Calculated properties

Q: What does LDA give for cubic GaSb (uniaxially strained by +1% along [110]) (remark: doubtful: so small a gap may close between the k-points)?
A: The computed band gap is 0.04 eV.
In the lab, unstrained GaSb (zinc blende, F-43m) shows a band gap of 0.72 eV (300 K, optical absorption).

Task: estimate the PBE0@PBE result for rhombohedral BiSbS3 (R3m).
Answer: computed band gap 1.32 eV

Q: What does GGA-PBE give for orthorhombic ordered ScGa0.5Al0.5 (Cmmm) ((100) biaxial strain, ε = +2.4%)?
A: The computed band gap is 0.00 eV.

Q: What does HSE06@PBE give for paratellurite (TeO2) (uniaxial [110] strain of -3.6%, laterally clamped)?
A: The computed band gap is 3.77 eV.
Experimentally, unstrained TeO2 (α, P41212) has an optical gap of 3.75 eV.